compound & space group & case & observed & theory & remark & result \\
\hline
PbBiO$_2$I (lead bismuth oxyiodide) & #107 & - & PbBiO2I (tetragonal, I4/mmm): band gap 1.92 eV (powder, UV-Vis diffuse reflectance) & r²SCAN with spin-orbit coupling & - & band gap with spin-orbit coupling in r2SCAN 1.62 eV \\
Ti$_7$AlN$_8$ & #225 & - & - & r²SCAN+DMFT at 600 K with no U on the anions, paramagnetic, from the conductivity under 0.5 eV & - & plasma energy of the conductivity under 0.5 eV by DMFT 6.19 eV \\
AuPO$_4$ (gold(III) phosphate) & #15 & - & - & DFT-r2SCAN & - & bulk modulus 33 GPa \\
CdSc2O4 & Fd-3m & - & - & DFT-r2SCAN & - & volume 13.0 Å³ per atom \\
LiSiBO$_4$ & #82 & - & - & r²SCAN+rVV10 & - & bulk modulus 105 GPa \\
Sn$_2$SiTe$_6$ & #15 & - & - & DFT-HSE06 & - & computed least direct gap 1.31 eV \\
wurtzite indium(III) arsenide & - & - & InAs (sphalerite, F-43m): density 5.66 g/cm³; InAs (wurtzite, P63mc): band gap 0.48 eV (nanostructure, 10 K, polarized photocurrent spectroscopy) & HSE06+D3 & - & computed least direct gap 0.65 eV; density 5.76 g/cm³; energy above competing phases 9 meV/atom \\
PbGaBa$_2$N & #11 & - & - & r²SCAN+rVV10 & - & density 6.35 g/cm³; energy above competing phases 2 meV/atom; cohesive energy 3.83 eV/atom; states at Fermi level 0.11 per eV per atom \\
HgMg$_3$O$_4$ & #31 & - & - & r²SCAN's bands fitted to HSE06's (with spin-orbit coupling) & - & band gap of the bands used, in HSE06 with spin-orbit coupling 2.54 eV \\
Mn$_2$TiO$_4$ (manganese orthotitanate) & #62 & - & Mn2TiO4 (β, cubic spinel, Fd-3m): density 4.506 g/cm³ (X-ray density) & r²SCAN+U & - & density 4.24 g/cm³; energy above competing phases 71 meV/atom \\
Pt3Cd2 & I4/mmm & - & - & DFT-r2SCAN & - & net moment 0.00 μB per atom \\
InYSe$_3$ & #62 & wavelength: 670, thickness: 2000, diameter: 20, bias: 3, gap: HSE06, bands: semilocal, shift: 0.5 & - & a photodiode's simulation (drift-diffusion from r²SCAN+rVV10 and HSE06, with an input set by hand) & with an input set by hand & photodiode bandwidth 0.54 GHz; quantum efficiency at 670 nm 20 %; bandwidth-efficiency product 0.11 GHz; saturation current density 188.5 A/cm² \\
Sn$_4$P$_3$ (tetratin triphosphide) & #166 & - & density 5.87 g/cm³ (As3Sn4 type, X-ray diffraction) & r²SCAN+rVV10 & - & density 5.87 g/cm³; energy above competing phases 7 meV/atom; cohesive energy 3.55 eV/atom; states at Fermi level 0.23 per eV per atom \\
Ti$_3$CBi & #63 & - & - & DFT-r2SCAN & - & net moment 0.00 μB per atom \\
GaAl4Sb5 & Imm2 & - & Al0.8Ga0.2Sb (alloy, F-43m): band gap 1.49 eV (300 K, cast ingot, p-type 8.6e17 to 2.8e18 cm-3, optical) & DFT-HSE06 & - & computed least direct gap 1.85 eV; computed band gap with spin-orbit coupling 1.38 eV \\
CrSi (chromium monosilicide) & #198 & - & band gap 0 eV (metallic, no gap) & DFT-PBEsol & - & computed band gap 0.00 eV \\
Al$_2$CuRh$_3$ & #164 & - & - & DFT-r2SCAN & - & energy of formation -0.81 eV per atom \\
InIr$_2$Sr$_2$ (110) & #15 & - & - & DFT-r2SCAN & - & surface energy 1.04 J/m² \\
ZnMg$_2$O$_3$ & #164 & - & - & BSE on r²SCAN & - & linear dichroism of the O K edge 1.18 Mb; depth of the O K edge's first peak under the conduction band by the Bethe-Salpeter equation -1.4 eV \\
Zn$_2$TeSe & #156 & - & - & r²SCAN+rVV10 & - & shear modulus 26 GPa; Young's modulus 69 GPa \\
InHf3N2 & P63/mmc & - & - & DFT-r2SCAN & - & energy of formation -1.37 eV per atom \\
Zn4Se3S & P-43m & temperature: 300, grain: 20, mass of: S, mass: 16.0 & - & Boltzmann equation in the hybrid HSE06, with S's mass set to 16 & - & share of the lattice thermal conductivity that is tunnelling between modes at 300 K by the Boltzmann equation in HSE06, with one element's mass changed 1.75 %; share of the heat-carrying phonons' scattering that is by four-phonon collisions at 300 K by the Boltzmann equation in HSE06, with one element's mass changed 14.7 %; free path beyond which half of the heat is carried at 300 K by the Boltzmann equation in HSE06, with one element's mass changed 171.0 nm; lattice thermal conductivity along a at 300 K by the Boltzmann equation in HSE06, with one element's mass changed 16.32 W/(m K); lattice thermal conductivity along b at 300 K by the Boltzmann equation in HSE06, with one element's mass changed 16.32 W/(m K); lattice thermal conductivity along c at 300 K by the Boltzmann equation in HSE06, with one element's mass changed 16.32 W/(m K) \\
PtHfSi (101) & #62 & - & - & DFT-r2SCAN & - & surface energy 2.29 J/m² \\
perovskite GaHoO$_3$ & - & - & - & r²SCAN+rVV10 & - & shear modulus 99 GPa; Young's modulus 256 GPa \\
Sn$_2$ZnTb & #129 & - & - & DFT-r2SCAN & - & volume 23.2 Å³ per atom \\
YS$_2$ (yttrium disulfide) & #12 & - & - & DFT-HSE06 & - & computed band gap 2.87 eV \\
InCo$_2$Nd$_2$ & #65 & - & - & DFT-r2SCAN & 4f moments left out & largest atomic moment 1.61 μB; magnetisation 0.00 T; size of the spin polarisation at Fermi level 0.00 %; lead of parallel spins over the best other order -35 meV per magnetic atom \\
Mg$_4$SrBa$_3$F$_{16}$ (010) & #8 & - & - & DFT-r2SCAN & - & surface energy 0.60 J/m² \\
Fe$_4$NaSb$_{12}$ skutterudite & - & wavelength: 633, thickness: 10 & - & r²SCAN, from the optical spectrum & - & plasma energy of the free electrons 1.64 eV \\
wurtzite zinc(II) sulfide & #186 & - & band gap 3.91 eV (2H, 2 K, gap at Gamma) & DFT-HSE06 & - & computed band gap 3.35 eV \\
MgMn2Rh2O8 & Imm2 & temperature: 300, grain: 20 & - & Boltzmann equation in PET-OMat, on a structure that the potential relaxed and DFT didn't & without scattering by spins & mean lattice thermal conductivity at 300 K by the Boltzmann equation in a learned potential 13.67 W/(m K); lattice thermal conductivity in its best direction at 300 K by the Boltzmann equation in a learned potential 17.04 W/(m K); lattice thermal conductivity in its worst direction at 300 K by the Boltzmann equation in a learned potential 10.98 W/(m K); ratio of the best direction's lattice thermal conductivity to the worst's at 300 K by the Boltzmann equation in a learned potential 1.55; mean lattice thermal conductivity with one isotope of each element at 300 K by the Boltzmann equation in a learned potential 13.70 W/(m K); lattice thermal conductivity along a at 300 K by the Boltzmann equation in a learned potential 17.04 W/(m K) \\
PtAg$_2$F$_6$ & #162 & - & - & DFT-HSE06 & - & computed least direct gap 3.52 eV \\